Task: estimate the HSE06 result for Sr2Ag6AlGa3 (P-6m2) (remark: doubtful).
Answer: density of states within about 0.4 eV of the Fermi level 0.370 states/eV per atom

Q: What does rVV10 give for NiS (R-3m)?
A: The volume is 16 Å³ per atom.
Experimentally, NiS (R3m) has a volume of 13.96 Å³/atom (diffraction).

Task: estimate the r2SCAN+SOC result for Ba2N2H (C2/c) (+2% biaxial strain in the (001) plane).
Answer: density of states within about 0.2 eV of the Fermi level 0.366 states/eV per atom, energy relative to the unstrained cell 1.873 meV/atom and mean in-plane stress, positive in tension 0.747 GPa

Q: What does PET-OMAD-S (machine-learned potential) give for Mg2VAs3 (Cmc21)?
A: The shear modulus (Hill average) is 7.27 GPa, the Young's modulus (Hill average) is 20.80 GPa, the highest zone-centre vibration of the computed cell is 347.1 cm⁻¹, the Poisson's ratio (Hill average) is 0.430, the longitudinal speed of sound in a polycrystal is 4.048 km/s and the transverse speed of sound in a polycrystal is 1.417 km/s.

Q: What does LDA give for Sb2S2Se (R-3m) (at 3 GPa) (remark: doubtful: the gap is so narrow that the bands may be crossed or inverted)?
A: The calculated smallest direct gap is 0.112 eV.
When Sb2S2Se (alloy, Pnma) is measured, the band gap is 1.42 eV (film, optical transmission).

Task: estimate the PBEsol result for TiAu2Cd (Fm-3m).
Answer: volume 17 Å³ per atom

Task: estimate the r²SCAN result for MgZnO2 (R3m) (-4.5% uniaxial strain along [11-20], other dimensions held).
Answer: energy relative to the unstrained cell 17.85 meV/atom and uniaxial stress, positive in tension -10.84 GPa

Task: estimate the PET-OMat-S (machine-learned potential) result for Al5PAs2Sb2 (Imm2).
Answer: bulk modulus 61 GPa

Task: estimate the GFN1-xTB (tight binding) result for 10H-SiC (P3m1) (-0.5% uniaxial strain along [0001]).
Answer: energy relative to the unstrained cell 0.379 meV/atom and uniaxial stress, positive in tension -2.156 GPa

Q: What does PBEsol give for BeCd3Te2Se2 (Cmm2) (remark: doubtful)?
A: The mean electronic relative permittivity is 8.177 and the long-wavelength refractive index (mean over directions) is 2.860.

Task: estimate the r²SCAN result for CuGaC4N4 (P-43m).
Answer: static dielectric constant 3

Q: What does r²SCAN give for In3GaSb2As6 (P3m1) (on the lattice of In3GaAl2As6)?
A: The lowest optical phonon at the zone centre (negative if imaginary) is -52.00 cm⁻¹.

Q: What does PET-OMAD-S (machine-learned potential) give for ordered CdTe0.75Se0.25 (Amm2)?
A: The formation energy is -0.4 eV per atom.

Q: What does SCAN give for ordered MoSi0.5Ge1.5 (C2)?
A: The density of states within about 0.2 eV of the Fermi level is 0.203 states/eV per atom.

Q: What does N12-SX give for Sr2TeF2 (I4/mmm)?
A: The calculated band gap is 3.0 eV.

Task: estimate the PBEsol result for thortveitite-type Y2Si2O7 (-0.75% biaxial strain in the (100) plane).
Answer: lowest optical phonon at the zone centre (negative if imaginary) 109.0 cm⁻¹, mean electronic relative permittivity 3.293 and long-wavelength refractive index (mean over directions) 1.815
In experiments on unstrained Y2Si2O7 (phase not stated), the refractive index is 1.738 (at 589 nm, middle principal value).

Q: What does r²SCAN give for NaIn2GaBr4 (P2/m) (on the lattice of NaIn2GaI4)?
A: The mean distance to the nearest neighbour is 3.319 Å and the mean distance from the Br site to its 6 nearest neighbours is 3.384 Å.

Task: estimate the SevenNet-l3i5 (machine-learned potential) result for Ti5Cr (P-1) (remark: without LO-TO splitting).
Answer: highest zone-center phonon 289 cm⁻¹

Task: estimate the rVV10 result for VSnS2Se2 (P-3m1).
Answer: formation energy -0.5 eV per atom

Task: estimate the rev-vdW-DF2 result for 2H-SnS2 (P-3m1) (-4.5% biaxial strain in the (0001) plane) (remark: doubtful: two programs disagree under rev-vdW-DF2).
Answer: lattice thermal conductivity along the c axis at 300 K 1.891 W/(m K)
Experimentally, SnS2 (P-3m1) has a thermal conductivity of 3.45 W/(m K) (nanostructure, 16 nm, in the basal plane, 295 K, microfabricated thermoelectric measurement platform).

Task: estimate the PET-OMAD-S (machine-learned potential) result for TiGaN2 (P4/mmm).
Answer: bulk modulus 263 GPa

Task: estimate the r2SCAN+D3(BJ) result for Ge3S3SeTe2 (P31m) (on the lattice of Hf3S3SeTe2).
Answer: density of states within about 0.2 eV of the Fermi level 0.464 states/eV per atom

Q: What does HSE06 give for B2NP (P3m1) (at 8 GPa)?
A: The calculated smallest direct gap is 1.962 eV.

Q: What does LDA give for BaBi2O6 (P-31m)?
A: The volume is 17 Å³ per atom.